C4H20B6N2O14 (P-1): calculated and measured properties

### Volume
| source | value | notes |
|---|---|---|
| expt. | 8.29 Å³/atom | 120 K, diffraction |
| r2SCAN+rVV10 | 7.97 Å³/atom | calculated |